Simulation summary

Formula  Symmetry  System  Functional  Remark  Result  experimental value
La-doped 180° (100) domain wall (La on the Hf site) in the polar orthorhombic Pca2_1 phase of HfO2  -  with the tetragonal pattern reversed and the polar layers in register, charge -1, defect at (0, 0, 0) of the non-polar parent's cell, one defect per 51 Å² of wall, wall moving with oxygen crossing the cation plane  r2SCAN+rVV10  not checked against measurements; uncorrected for its images' field, which can attract the wall  activation energy of the single wall step that crosses the defect, taken in the easier direction 0.032 eV; Eb (wall step through the defect, harder direction) 0.319 eV; overall energy barrier for the domain wall to pass the defect, easier direction 0.543 eV; overall energy barrier for the domain wall to pass the defect, harder direction 0.599 eV  -
Ne–Ir pair (neutral atoms, isolated)  -  lowest electronic state found, positive when Ir carries the partial positive charge  scalar-relativistic r2SCAN  -  dipole moment at a separation of 0.6 Å -0.52 D; dipole moment at a separation of 0.7 Å -1.00 D; dipole moment at a separation of 0.8 Å -2.58 D; dipole moment at a separation of 0.9 Å -3.53 D; dipole moment at a separation of 1 Å -4.36 D; dipole moment at a separation of 1.1 Å -4.03 D  -
step Hf(HN(CH3)2)(NH2)* → Hf(NH2)* + HN(CH3)2* on the Hf/N-terminated HfN(100) surface  -  -  harmonic transition-state theory on r2SCAN+rVV10//rev-vdW-DF2  the same calculation in rev-vdW-DF2 missed its lab check on barriers; the program warned about an electronic state; no saddle, as the path falls straight to the products  log10 of the forward rate coefficient in s⁻¹ at 200 °C 4.5; log10 of the forward rate coefficient in s⁻¹ at 300 °C 5.7; log10 of the forward rate coefficient in s⁻¹ at 400 °C 6.6; log10 of the reverse rate constant in s⁻¹ at 300 °C, per site at unit coverages 6.7  -
gaseous InH(NMe2)  -  name: (dimethylamido)hydridoindium  ωB97M-V without VV10//ωB97X-D3(BJ)  -  permanent dipole moment (PDM) 0.45 D  -
O vacancy with added 2 F near the interface of amorphous SiO2 on amorphous InGaZnO4 (model 2)  -  depth in a-SiO2 = 1.7 Å, relative to interface 1  r2SCAN  one site in one model; shallow levels aren't counted  lowest-formation-energy charge state across the whole amorphous InGaZnO4 band gap 0.00 e  -
bare MgO(100)  -  etch step CH3F(g) → CH3 (on 1 O) + F (on 1 Mg) (CH3F breaking its C-F bond), 1.41 nm² cell  HSE06-D3(BJ)//r2SCAN+rVV10  -  theoretical energy gap Eg of the thin slab with its surface states prior to the reaction 4.86 eV; vacuum-referenced highest occupied eigenvalue of the slab prior to the step -6.12 eV; E_LUMO (slab, before reaction, vs. vacuum) -1.26 eV; theoretical Eg of the thin slab at the TS, surface states included 3.50 eV; theoretical band gap of the thin slab with adsorbed products, including surface states 4.92 eV  -
amorphous 5:1:6 indium-gallium-zinc oxide  -  Zn atom (bonded to 5 O at 2.01 to 2.19 Å), quenched, defect-free, sample ID 2  r2SCAN  such values missed their lab check; a learned potential made the glass  C_Q (e²qQ/h) of ⁶⁷Zn 10.2 MHz; quadrupolar asymmetry parameter ηQ 0.06  -
Al atom inserted into amorphous W39Si23N38  -  relaxed from the largest voids, site-averaged  RPBE on r2SCAN geometries  the same calculation in r2SCAN missed its lab check; a learned potential made the glass; the glass settled further at some sites; single hops understate the barrier to diffusion  migration barrier of the lowest-energy single hop, relative to its starting site 1.18 eV; formation energy of the saddle-point configuration of the lowest-barrier hop, with μ_Al = E(bulk Al) 0.59 eV  -
GaN (gallium nitride)  P63mc  ordered alloy with Sc substituting for 1 of 2 Ga atoms, wurtzite, charge-neutral GaScN2 supercell, space group P3m1, Sc occupying entire (0001) planes, uniaxial tension along [0001], other stress components relaxed  r2SCAN  -  minimum Sc–N distance at maximum stress among atoms that are neighbors in the unstrained crystal 2.05 Å; length of the longest original Sc–N bond at the stress maximum 2.53 Å; minimum Ga–N distance at maximum stress among atoms that are neighbors in the unstrained crystal 1.99 Å; length of the longest original Ga–N bond at the stress maximum 2.24 Å  -
GaAs (gallium arsenide)  -  Ga vacancy, spin magnetic moments of 3 and 2 μB in charge states 0 and -1, respectively  HISS  the spin is unsure; this method missed its lab check  (0/1-) charge transition level above the VBM 0.39 eV; (0/1-) charge transition level below the CBM 1.32 eV  -
PSG with a cation fraction P/(P + Si) of 1/9 (model Si32P4O74)  -  reaction Si-O + H2O → Si-OH + H-O of one molecule with one Si-O bond, for one representative 1.62 Å Si–O bond, attacked Si coordinated by 4 O, leaving O by 2 Si, Si–O–Si angle 148°  PBE0-D3(BJ) on r2SCAN+rVV10 geometries  not checked against measurements; the glass is a bond-switching model  insertion energy of the intact molecule from the gas phase to a site beside the bond in the empty glass -0.12 eV  -
atomic O adsorbed on bare TiN(111), ending in Ti  -  areal density of adsorbates: 1.08 nm⁻²  r2SCAN+rVV10  the slab's magnetism is unchecked; the slab's magnetism is probably much exaggerated  E_def,surf 0.16 eV; interaction energy between the distorted adsorbate and distorted surface -8.75 eV; nonlocal dispersion component of E_ads -0.08 eV; adsorption ΔZPE 0.07 eV; top harmonic vibrational wavenumber of the adsorbate 551 cm-1  -
reaction 5 Nb(CH3O)5(g) + 3 SiHCl3(g) → Nb5Si3(s) + 25 CO(g) + 69/2 H2(g) + 9 HCl(g)  -  -  ωB97M(2) with measured sublimation enthalpies and rev-vdW-DF2's formation energy of the solid  the same calculation in ωB97M-V missed its lab check  ΔrH(298 K) 40.21 eV  -
PtAl2 (platinum dialuminide)  Fm-3m  H interstitial migration, quantum tunnelling not included  r2SCAN + harmonic transition-state theory  not checked against measurements; the saddle has a very soft mode, so its vibrations are rough  log10 of the diffusion coefficient in m²/s at 100 °C -9.2; log10 of the diffusion coefficient in m²/s at 400 °C -7.9; log10 of the diffusion coefficient in m²/s at 800 °C -7.3; activation energy for diffusion from the Arrhenius slope at 400 °C 0.21 eV; log10 D0 (D0 in m²/s, T = 400 °C) -6.4  -
peroxo defect of charge +2 arising from hole self-trapping in noncrystalline In-Ga oxide (In:Ga molar ratio 1:5)  -  on atoms within a few Å of an O site at the top of the valence band, originally bonded to Ga at 1.77 Å, Ga at 1.79 Å  DD-PBE0  a learned potential made the glass; not checked against measurements, and a related check on crystals missed; one site in one model  (2+/0) charge transition level below the CBM 2.70 eV; (2+/0) charge transition level above the VBM 1.64 eV  -
adsorbate-free W(110) against non-crystalline Si3N4 with 4.3 NH2 and 4.3 NH per square nanometre  -  initial uptake of bis(tert-butylimido)bis(dimethylamido)molybdenum after the inhibitor acetylacetone (enol) (100 Pa; a full layer wherever it stays), 10 Pa precursor partial pressure  transition-state theory on r2SCAN+rVV10 (no better than guessing on published processes)  this method missed its lab check on sticking probabilities; first steps on ideal surfaces, not a film's selectivity; one patch of a glass that a learned potential made; the limits are for a further step that takes 1 s or no time; the slab has a lower form; this approach missed its lab check on selectivity; uptake on W(110) is rough  lower bound on log10 of the ratio of uptake rates, W(110) to Si3N4, at 350 °C -31.4; upper bound on log10 of the uptake-rate ratio, W(110) to Si3N4, at 350 °C -28.9  -
OH-terminated amorphous HfO2 (6.7 OH nm⁻²)  -  N,N-dimethylaniline adsorbed, lateral cell area: 1.19 nm²  r2SCAN+rVV10  one patch of a glass that a learned potential made  change in surface dipole moment per simulation cell upon adsorption (positive when its positive end faces outward) 0.25 e Å; zero-point energy (ZPE) contribution to the adsorption energy 0.07 eV; entropy of adsorption in the harmonic approximation at 250 °C and 1 bar -203 J/(mol K)  -
Ca5Pd6Ge6  Im-3m  -  r2SCAN  -  lattice constant a 8.775 Å  a = 8.776 Å (293 K, diffraction)
H-covered Si(001)-(2×1) with rebonded SB step edges, apart from the reacting sites  -  reaction Si2Cl6(g) → Si2Cl5* + Cl* (dissociative adsorption) at two neighbouring rebonded atoms at a step's foot (bare Si and bare Si), 4.73 nm² slab cell  HSE06-D3(BJ)//r2SCAN+rVV10  not checked against measurements  energy of adsorption before reaction, with negative values for bound states -1.65 eV; reaction energy ΔE, separated reactants → product -3.21 eV  -
bare α-quartz SiO2(0001), closed by siloxane bridges  -  gain peak (mostly the antisymmetric C-H stretch of CH3 bonded to N) in the infrared difference spectrum (after less before, reacting groups only, field normal to the surface, 20 cm-1 line width) of the step Hf(NEtMe)4 → Hf(NEtMe)3* + NEtMe*, lateral cell size 1.4 nm²  r2SCAN+rVV10  such values missed their lab check in r2SCAN+rVV10; the product may have lower forms  harmonic vibrational wavenumber ν̃ 2982 cm-1  -
β-silicon nitride  P63/m  Zn on the Si site, charge -1, spin 1/2, about Cs symmetry, nucleus: Si with 4 N at 1.73 to 1.74 Å, 3.33 Å from the atom with the most spin, mean of 2 alike  HSE06  the isotropic part lacks core polarization  smallest-magnitude principal value of the ²⁹Si hyperfine tensor 2.01 MHz; intermediate-magnitude principal value of the ²⁹Si hyperfine tensor 3.40 MHz; largest-magnitude principal value of the ²⁹Si hyperfine tensor 3.50 MHz  -
amorphous In-Ga-Zn oxide (In:Ga:Zn = 1:3:6)  -  O atom (bonded to 2 Ga and 1 Zn; 3.56 Å from the defect) at interstitial H (charge -1; as H on metal; nearest metals Ga at 1.6 Å, Zn at 1.9 Å, Zn at 2.6 Å, Ga at 2.7 Å and Ga at 3.1 Å)  HSE06 on r2SCAN geometries  such values missed their lab check; a learned potential made the glass; usually not the lowest form at this charge  ¹⁷O quadrupolar coupling constant C_Q 5.62 MHz  -
O(2×1)/Mo(110) with threefold-hollow adsorption at θ_O = 0.5  -  C atom (in C2H6N; bonded to 3 H and N; one of 2 alike) of the adsorbed product of the step SiMe3(NMe2) → SiMe3* + NMe2*, adsorbed at an areal density of 0.89/nm²  r2SCAN ΔSCF on r2SCAN+rVV10 geometries  its lab check passed, but had no case like this; the product may have lower forms  C 1s binding energy (referenced to the Fermi level, calibrated to one measured line) 285.15 eV  -
the gas-phase reaction Si(tBu)(OMe)3 → SiH(OMe)3 + Me2C=CH2  -  -  transition-state theory on ωB97M-V//PBE0-D3(BJ)  not checked against measurements  log10 of the high-pressure-limit rate constant in s⁻¹ at 200 °C -25.5; log10 of the high-pressure-limit rate constant in s⁻¹ at 300 °C -18.8; log10 of the high-pressure-limit rate constant in s⁻¹ at 400 °C -14.1  -